Calculated properties

PBE predicts that C(P) in Ga3PAs2 (space group P3m1) (1 out of 4) has a lattice constant a of 3.940 Å, a lattice constant c of 9.743 Å, a mean distance from the doped site to its 4 nearest neighbours of 2.074 Å and a change in volume per atom of -3.876 %.
PBEsol predicts that P(C) in C (space group R-3m) (+0.5% equibiaxial strain parallel to (111), P doping level 6.25%) has a lattice constant a of 2.528 Å, a lattice constant c of 6.421 Å, a mean distance from the doped site to its 4 nearest neighbours of 1.679 Å and a change in volume per atom of 4.469 %.
PBE gives PbSnSeTe (space group R3m) a lattice constant a of 4.459 Å.
PBE+D3(BJ) predicts that RuPd4AlI2 (space group I4/mmm) has a lattice constant a of 3.904 Å, a lattice constant c of 20.61 Å, a density of 8.536 g/cm³, a mean distance to the nearest neighbour of 2.707 Å and a mean spacing of the layers of 10.31 Å.
PBEsol predicts that C(P) in B3P2N (space group Cmc2_1) (1 out of 16) has a lattice constant a of 8.890 Å, a lattice constant b of 5.108 Å, a lattice constant c of 4.881 Å, a mean distance from the doped site to its 4 nearest neighbours of 1.705 Å and a change in volume per atom of -2.136 %.
PBEsol predicts that Nb substituting for Zr in ZrWCO (space group R3m) (1 in 7) has a lattice constant a of 3.139 Å, a lattice constant c of 16.25 Å, a mean distance from the doped site to its 6 nearest neighbours of 2.198 Å and a change in volume per atom of -0.710 %.
r²SCAN predicts that Li2RhGa (space group F-43m) has a lattice constant a of 5.937 Å. Experimentally, it has a = 6.032 Å.
r²SCAN gives Pb2WO5 (space group C2/m) a lattice constant a of 14.28 Å, a lattice constant b of 5.835 Å and a lattice constant c of 7.382 Å. Experimentally, it has a = 14.213, b = 5.801, c = 7.348 Å (single crystal, 297 K, single-crystal X-ray diffraction, on the paper's own axes).
PBEsol gives Zn(Ga) (next to 4 As) in ordered In0.5Ga0.5P0.5As0.5 (space group P3m1) (1 out of 9) a lattice constant a of 4.050 Å, a lattice constant c of 20.23 Å, a mean distance from the doped site to its 4 nearest neighbours of 2.452 Å and a change in volume per atom of -0.324 %.
PBEsol gives N substituting for O (next to 3 Mg and 3 Zn) in Mg3ZnO4 (space group R-3m) (1 in 16) a lattice constant a of 2.991 Å, a lattice constant c of 29.37 Å, a mean distance from the doped site to its 6 nearest neighbours of 2.112 Å and a change in volume per atom of 0.430 %.
PBEsol gives Zn(Al) (site 1 of 2) in ScInAl2O6 (space group R3) (1 out of 8) a lattice constant a of 5.127 Å, a lattice constant c of 13.40 Å, a mean distance from the doped site to its 6 nearest neighbours of 2.059 Å and a change in volume per atom of 1.865 %.
LDA predicts that a two-dimensional crystal of Mo3S4Se2 has a lattice constant a of 3.161 Å, a lattice constant b of 16.41 Å and a height between the outermost atoms of 3.269 Å.
PBEsol gives Al(Si) in zinc-blende Si0.5Ge0.5 (space group F-43m) (1 out of 16) a lattice constant a of 5.550 Å, a mean distance from the doped site to its 4 nearest neighbours of 2.447 Å and a change in volume per atom of 0.619 %.
PBE predicts that Al substituting for Mg in KMgAs (space group P4/nmm) (1 in 8) has a lattice constant a of 4.588 Å, a lattice constant c of 7.874 Å, a mean distance from the doped site to its 4 nearest neighbours of 2.660 Å and a change in volume per atom of 0.573 %.
PBE gives Na(Zr) in Zr2Co2In (space group P4/mbm) (12.5% Na doping) a lattice constant a of 7.134 Å, a lattice constant c of 3.386 Å, a mean distance from the doped site to its 6 nearest neighbours of 2.824 Å and a change in volume per atom of 0.761 %.
PBEsol gives Cu(Zn) (site 5 of 5) in ZnS (space group Cm) (1 out of 15) a lattice constant a of 6.539 Å, a lattice constant b of 3.773 Å, a lattice constant c of 15.63 Å, a mean distance from the doped site to its 4 nearest neighbours of 2.267 Å and a change in volume per atom of -0.846 %.
r²SCAN gives W(Mo) in Mo2GaC MAX phase (6.25% W doping) a lattice constant a of 3.062 Å, a lattice constant c of 13.08 Å, a mean distance from the doped site to its 3 nearest neighbours of 2.104 Å and a change in volume per atom of -0.019 %.
PBEsol predicts that O(N) (site 1 of 2) in β-Si3N4 (space group P6_3/m) (1 out of 24) has a lattice constant a of 7.588 Å, a lattice constant c of 2.950 Å, a mean distance from the doped site to its 3 nearest neighbours of 1.801 Å and a change in volume per atom of 0.372 %.
PBEsol gives N substituting for O (site 1 of 2) in Li4ZrO4 (space group Cmcm) (6.25% N) a lattice constant a of 8.226 Å, a lattice constant b of 7.377 Å, a lattice constant c of 6.346 Å, a mean distance from the doped site to its 5 nearest neighbours of 2.077 Å and a change in volume per atom of 1.033 %.
r²SCAN gives NbW4 (space group I4/mmm) a lattice constant a of 3.192 Å, a lattice constant c of 16.02 Å, a density of 16.85 g/cm³, a mean distance to the nearest neighbour of 2.751 Å and a shortest distance between two atoms of 2.740 Å.
PBEsol gives Ba(Pb) (4-fold site) in Pb3ZrTi2O9 (space group Pm) (1 out of 6) a lattice constant a of 5.753 Å, a lattice constant b of 3.989 Å, a lattice constant c of 8.962 Å, a mean distance from the doped site to its 4 nearest neighbours of 2.746 Å and a change in volume per atom of -0.248 %.
r2SCAN+D3(BJ) gives ordered Hf0.6Zr0.4Se2 (space group P-3m1) a lattice constant a of 3.764 Å and a lattice constant c of 30.97 Å.
PBE+D3(BJ) predicts that ordered W0.5Mo0.5Se1.5Te0.5 (space group P3m1) has a lattice constant a of 3.327 Å and a lattice constant c of 13.00 Å.
PBEsol gives Mo(Zr) in Hf2ZrCN2 (space group I4/mmm) (1 out of 5) a lattice constant a of 3.199 Å, a lattice constant c of 13.69 Å, a mean distance from the doped site to its 6 nearest neighbours of 2.260 Å and a change in volume per atom of -1.429 %.